{"formula": "magnesium mercury zinc selenide MgHgZn3Se5", "sg": "R3m, No. 160", "xc": "HSE06 hybrid DFT", "calculated band gap [eV]": 1.30}
{"formula": "1T-VSe2", "case": "(0001) in-plane biaxial strain of +1.6%, no out-of-plane cell relaxation", "xc": "PBEsol+DMFT", "largest lasting moment of a d shell in the paramagnet [μB]": 0.702, "largest instantaneous moment of a d shell [μB]": 1.944, "mass enhancement of the quasiparticles": 1.687}
{"formula": "barium strontium molybdenum oxide BaSrMo2O8", "sg": "Pm, No. 6", "xc": "DFT (PBEsol)", "volume [Å³ per atom]": 16.0}
{"formula": "GaAl2BSb4", "sg": "Pmm2, No. 25", "xc": "PET-OMat-S (machine-learned potential)", "shear modulus (Hill average) [GPa]": 32.04, "Young's modulus (Hill average) [GPa]": 80.13, "Poisson's ratio (Hill average)": 0.251, "Vickers hardness (empirical estimate) [GPa]": 4.837, "longitudinal speed of sound in a polycrystal [km/s]": 4.486, "transverse speed of sound in a polycrystal [km/s]": 2.588}
{"formula": "YNbGa intermetallic", "sg": "P4/nmm, No. 129", "xc": "DFT (PBEsol)", "formation energy [eV per atom]": -0.43}
{"formula": "tantalum vanadium germanide TaVGe", "sg": "Fmmm, No. 69", "case": "with the lattice vectors of TaNbGe", "xc": "HSE06 hybrid DFT", "calculated band gap [eV]": 0.00}
{"formula": "RbNaTeI6", "sg": "P312, No. 149", "xc": "rSCAN", "remark": "doubtful: it includes the strain energy of another functional's geometry", "formation energy [eV per atom]": -0.92}
{"formula": "Y2RhPd intermetallic", "sg": "Fm-3m, No. 225", "xc": "r2SCAN meta-GGA", "electron-phonon coupling constant λ": 0.220, "electrons' mean free path at 300 K [nm]": 14.16}
{"formula": "GaPSiTe", "sg": "P3m1, No. 156", "xc": "PET-OMat-S+D3(BJ) (machine-learned potential)", "lowest optical phonon at the zone centre (negative if imaginary) [cm⁻¹]": 68.23}
{"formula": "silver aluminum selenide AgAlSe2", "sg": "P3m1, No. 156", "xc": "DFT (PBEsol)", "calculated smallest direct gap [eV]": 1.008, "measured": "AgAlSe2 (chalcopyrite, I-42d): band gap 2.55 eV"}
{"formula": "Pb5SnS2Te4", "sg": "Pm, No. 6", "case": "(100) plane strained biaxially by -3.6%", "xc": "PET-OMAD-S (machine-learned potential)", "remark": "without LO-TO splitting", "highest zone-center phonon frequency [cm⁻¹]": 183}
{"formula": "Nb3Mo3Ge2Si", "sg": "P-62m, No. 189", "xc": "r2SCAN+SOC", "formation energy [eV per atom]": -0.49}
{"formula": "platinum copper germanide Pt2CuGe", "sg": "Cmmm, No. 65", "xc": "r2SCAN meta-GGA", "calculated band gap [eV]": 0.00}
{"formula": "WPtAg intermetallic", "sg": "P4/nmm, No. 129", "xc": "TM", "formation energy [eV per atom]": -0.11}
{"formula": "beryllium zinc bromide BeZnBr4", "sg": "I222, No. 23", "xc": "rVV10", "formation energy [eV per atom]": -1.16}
{"formula": "Ba2Cu2In", "sg": "Immm", "xc": "HSE06 hybrid DFT", "density of states within about 0.2 eV of the Fermi level [states/eV per atom]": 0.600}
{"formula": "In2Ga3BP6", "sg": "Pmm2, No. 25", "xc": "DFT (PBEsol)", "volume [Å³ per atom]": 20.1}
{"formula": "PtZnAg2 intermetallic", "sg": "P4mm, No. 99", "xc": "r2SCAN meta-GGA", "resistivity at 300 K [μΩ cm]": 4.1}
{"formula": "Ti2MnRu intermetallic", "sg": "Fm-3m, No. 225", "xc": "DFT-LDA", "net magnetic moment [μB per atom]": 0.05}
{"formula": "Ca2ZnNi2 intermetallic", "sg": "C2/m, No. 12", "xc": "DFT (PBEsol)", "density of states within about 0.4 eV of the Fermi level [states/eV per atom]": 0.552}
{"formula": "antifluorite K2Se", "sg": "Fm-3m", "xc": "PET-OMAD-S (machine-learned potential)", "volume [Å³ per atom]": 36.8, "measured": "volume 37.69 Å³/atom (diffraction)"}
{"formula": "cadmium mercury zinc selenide Cd4HgZnSe6", "sg": "P3m1, No. 156", "xc": "r2SCAN+SOC", "formation energy [eV per atom]": -0.68}
{"formula": "RuRh2", "sg": "I4/mmm", "xc": "DFT (PBEsol)", "density of states within about 0.2 eV of the Fermi level [states/eV per atom]": 0.985, "mean Fermi velocity [10⁵ m/s]": 5.315, "Drude plasma energy (mean over directions) [eV]": 8.331, "Drude plasma energy (in the basal plane) [eV]": 8.893, "Drude plasma energy (along c) [eV]": 7.074, "resistivity times mean free path, ρλ (mean over directions) [10⁻¹⁶ Ω m²]": 4.623}
{"formula": "Ca2MgN2", "sg": "C2/m", "case": "-0.5% biaxial strain in the (001) plane", "xc": "DFT (PBEsol)", "remark": "without LO-TO splitting", "highest zone-center phonon frequency [cm⁻¹]": 558}